First-principles data

At the DD-r2SCANH level, a neutral Al vacancy defect (VAl) (site 1 of 2) in ordered Sc0.2Al0.8N (space group I-4m2, #119) (50-atom cell) (remark: doubtful) shows a calculated widest gap near the Fermi level of 1.430 eV. As measured, Sc0.2Al0.8N (alloy, P63mc) has a band gap of 5.0 eV (film, absorption edge from spectroscopic ellipsometry).
According to DFT-HSE06, Ni substituting for Ru (site 1 of 3) in Ta2Ru3Si2 (space group R3m) (1 in 12) has a calculated widest gap near the Fermi level of 0.680 eV and a calculated gap between filled and empty levels of 0.000 eV.
At the HISS level, Mo substituting for Nb in GaNbO4 (space group P2/c) (1 in 8) (remark: doubtful) shows a calculated widest gap near the Fermi level of 2.933 eV.
According to DFT-HSE06, a substitutional Mo impurity at the Hf site (MoHf) in cubic Hf3N4 (space group I-43d, #220) (1 in 12) (remark: doubtful) has a calculated widest gap near the Fermi level of 0.763 eV. Measurements on undoped Hf3N4 (cubic Th3P4 type, I-43d) find a band gap of 1.8 eV (nearly direct; spectroscopy combined with theory, soft X-ray spectroscopy).
At the HISS level, a substitutional Re impurity at the W site (ReW) in WAlO4 (tungsten aluminum oxide) (space group C2/m, #12) (1 in 6) shows a calculated widest gap near the Fermi level of 2.733 eV, a calculated gap between filled and empty levels of 2.733 eV, a net spin moment of the cell of 1 μB and a largest spin moment on one atom of 0.571 μB.
According to DFT-HSE06, the Rb-K-Au-Bi compound Rb3K2AuBi2 (space group R-3m, #166) has a calculated widest gap near the Fermi level of 0.793 eV and a calculated gap between filled and empty levels of 0.793 eV.
According to GW (G0W0 from PBEsol), a neutral Sc-on-Sb antisite defect (ScSb) (site 2 of 5) in ScSb5Se3Te6 (space group P1, #1) (30-atom cell) has a calculated widest gap near the Fermi level of 0.959 eV and a calculated gap between filled and empty levels of 0.959 eV.
At the PBE0 level, a neutral Zn vacancy defect (VZn) (site 5 of 6) in MgZn6O7 (magnesium zinc oxide) (space group R3m, #160) (42-atom cell) (remark: doubtful: the run may have ended in a false, metastable or unconverged electronic or spin state) shows a calculated widest gap near the Fermi level of 1.498 eV and a calculated gap between filled and empty levels of 0.171 eV.
At the DFT-HSE06 level, a substitutional Te impurity at the Se site (TeSe) in LiCuGa2Se4 (lithium copper gallium selenide) (space group I-42m, #121) (5% Te) shows a calculated widest gap near the Fermi level of 1.505 eV and a calculated gap between filled and empty levels of 1.505 eV.
According to HSE06+D3(BJ), Rh substituting for Hf in HfSe3 (space group P21/m) (1 in 8) has a calculated widest gap near the Fermi level of 0.361 eV and a calculated gap between filled and empty levels of 0.000 eV. When undoped HfSe3 (ZrSe3 type, P21/m) is measured, the optical gap is 1.02 eV (diffuse reflectance spectroscopy).
According to PBE0, a substitutional Au impurity at the Cu site (AuCu) in stannite-type CdCu2GeTe4 (1 in 8) (remark: doubtful) has a calculated widest gap near the Fermi level of 1.099 eV.
At the WC level, a neutral O vacancy defect (VO) (site 3 of 3) in PtBaAs2O8 (space group C2/m, #12) (36-atom cell) shows a calculated widest gap near the Fermi level of 1.073 eV and a calculated gap between filled and empty levels of 1.073 eV.
At the HISS level, Br substituting for O (3-fold site) in LuSeO3F (space group P21/m) (1 in 12) shows a calculated widest gap near the Fermi level of 3.080 eV, a calculated gap between filled and empty levels of 3.080 eV and a net spin moment of the cell of 1 μB.
According to PBE0, ordered Cd0.125Zn0.875S (space group Pm, #6) has a calculated widest gap near the Fermi level of 3.749 eV and a calculated gap between filled and empty levels of 3.749 eV.
According to HISS+SOC, Sr2AlNbO6 (strontium aluminum niobium oxide) (space group I4/m, #87) has a calculated widest gap near the Fermi level of 5.310 eV and a calculated gap between filled and empty levels of 5.310 eV.
According to revM06, In4Al3P4As3 (space group P1) has a calculated widest gap near the Fermi level of 3.201 eV and a calculated gap between filled and empty levels of 3.201 eV.